Q: What does optB88-vdW give for LaPd2In (R-3m)?
A: The V/N is 22.7 A^3/atom.
In experiments on LaPd2In (P63/mmc), the volume is 21.84 Å³/atom (293 K, diffraction).

Task: estimate the HSE06 result for Ag2CdGeS2TeSe (P1).
Answer: ΔE_f -0.38 eV per atom

Task: estimate the PET-OMAD-S (machine-learned potential) result for RuGa2 (Fddd) (biaxial ε_∥ = -2%, (100) plane).
Answer: directionally averaged lattice thermal conductivity κ_L at 300 K 8.024 W/m·K and lattice thermal conductivity (κ_xx + κ_yy + κ_zz)/3 at 300 K with one isotope per element 8.208 W/m·K
As measured, unstrained RuGa2 (Fddd) has a thermal conductivity of 7 W/(m K) (polycrystal, 95% dense, 295 K, laser flash).

Task: estimate the HSE06 result for MgAgAs-type TiPtGe (+1% [001] uniaxial strain) (remark: without LO-TO splitting).
Answer: highest Γ-point phonon frequency 252 cm^-1

Q: What does AM05 give for Al5Ga (Cmmm)?
A: The calculated E_g is 0.00 eV.

Task: estimate the r²SCAN result for Ru2Ni (P-3m1).
Answer: ΔE_f 0.18 eV per atom

Task: estimate the revM06 result for MgCdO2 (R-3m) (+2.4% biaxial strain in the (0001) plane).
Answer: calculated E_g 4.74 eV

Q: What does HSE06 give for CsK2F3 (P-3m1)?
A: The crystal density is 3.373 g cm⁻³, the ⟨d_NN⟩ is 2.768 Å, the a-axis lattice constant is 3.952 Å, the lattice constant c is 9.759 Å and the mean F-site bond distance (CN = 6) is 2.806 Å.

Q: What does BEEF-vdW give for LiAgAl2Te4 (I-42m) (remark: doubtful)?
A: The harmonic average of the effective mass of holes over crystal directions is 0.415 m0.

Q: What does r²SCAN give for hcp Ru (P6_3/mmc) (+3% [11-20] uniaxial strain) (remark: without LO-TO splitting)?
A: The highest Γ-point phonon frequency is 260 cm^-1.

Task: estimate the r²SCAN result for Sc3CuZn3Si2 (P-62m).
Answer: intrinsic resistivity at 300 K 25.4 uOhm cm

Q: What does rev-vdW-DF2 give for SrAuSn2Si (I4mm)?
A: The elastic stiffness constant C33 is 84.52 GPa, the elastic stiffness constant C44 is 28.10 GPa, the Voigt-Reuss-Hill Poisson ratio ν_VRH is 0.364, the longitudinal wave velocity of the polycrystalline aggregate is 3.360 km/s, the polycrystalline transverse sound velocity is 1.552 km/s and the elastic-constant Debye temperature T_D is 176.9 K.

Task: estimate the r²SCAN result for Ti2PtPdGa2 (P-6m2) (at 16 gigapascals).
Answer: V/N 13.9 A^3/atom

Q: What does optPBE-vdW give for Ir2B (P63/mmc)?
A: The DOS within ~0.2 eV of E_F is 0.697 states/eV per atom.

Q: What does PBEsol give for Li2NaInCl6 (R3) (biaxial ε_∥ = -1.6%, (10-10) plane)?
A: The V/N is 21.3 A^3/atom.

Q: What does r2SCAN+rVV10 give for Mn2CdGe (I4mm) (remark: doubtful: the cells may be in different spin or electronic states, so their differences needn't come from the stated change)?
A: The DOS within ~0.2 eV of E_F is 0.511 states/eV per atom and the Fermi-surface average of v_F is 2.453 10⁵ m/s.

Task: estimate the HSE12s result for CaIr2SiPb (I4mm).
Answer: DOS within ~0.2 eV of E_F 0.216 states/eV per atom, Voigt–Reuss–Hill shear modulus 63.58 GPa, Hill-averaged Young's modulus 158.6 GPa, elastic stiffness constant C11 221.6 GPa, elastic stiffness constant C12 76.11 GPa and elastic stiffness constant C13 63.26 GPa

Q: What does PBEsol give for Cu2GeTe3 (Imm2) (biaxial ε_∥ = -2%, (010) plane) (remark: without LO-TO splitting)?
A: The highest Γ-point phonon frequency is 220 cm^-1.

Task: estimate the BEEF-vdW result for Na2HgBr2Cl2 (Cmmm) (remark: doubtful: the cell and its end members may not have kept one structure).
Answer: ΔE_mix vs. Cmmm Na2HgBr4 and Cmmm Na2HgCl4 -16.08 meV/atom

Q: What does r2SCAN+rVV10+SOC give for CuSc4AlTe8 (P-42m)?
A: The electron effective mass m* is 0.65 m0.

Q: What does mBEEF give for GaAl4As4Bi (I-4m2)?
A: The ΔE_f is -0.44 eV per atom.

Q: What does r²SCAN give for Nb2B (R-3m)?
A: The ΔE_f is -0.26 eV per atom.

Task: estimate the HSE06 result for Ni5Al (Cmmm) (-4.5% [001] uniaxial strain).
Answer: calculated E_g 0.00 eV

Task: estimate the PET-MAD-S 1.6 (machine-learned potential) result for Mg6ZnCd3 (Cm).
Answer: ΔE_f -0.05 eV per atom